Ni3In2S2 shandite, neutral missing In atom (v_In) (6-fold site), 28-site supercell, all Δμ = 0 relative to the elemental phases / GGA-PBE (remark: doubtful) / formation energy: 1.32 eV
monoclinic In3Al2P4As in Cm, monoclinic, Pb replacing In (Pb_In) (site 2 of 3), 1 in every 9 substituted / GGA-PBEsol / cell parameter a: 13.49 Å / lattice parameter b: 4.076 Å / c-axis length: 10.02 Å / average bond length at the dopant site (4 nearest neighbors): 2.701 Å / relative change in mean atomic volume: 1.409 %
CsCl-type MnV / GGA-PBEsol / formation energy per atom: -0.33 eV per atom
tetragonal Mn2CoNi in P4/mmm, tetragonal / MEAM (force field) (remark: doubtful: it relaxed to a cell whose proportions differ from the given one's by over 8%) / V/N: 11.5 Å3/atom
C40 niobium disilicide in P6422, hexagonal, (0001) surface, film 11.0 angstroms in thickness / LDA / mean density of states in a window of roughly ±0.2 eV centred on E_F: 0.774 states/eV per atom
tetragonal Ba2S3 in I41md, tetragonal / GLLB-SC / calculated bandgap: 3.27 eV
ZnAl2Se4 in I-4 / GGA-PBE / calculated maximum bandgap in the neighbourhood of the Fermi energy: 2.150 eV / calculated E_gap (HOMO-LUMO): 2.150 eV; vs measured: band gap = 3.52 eV (13 K, optical energy gap)
tetragonal CdHgTe2 in P-4m2, tetragonal / GGA-PBEsol / bulk modulus B_0: 42 GPa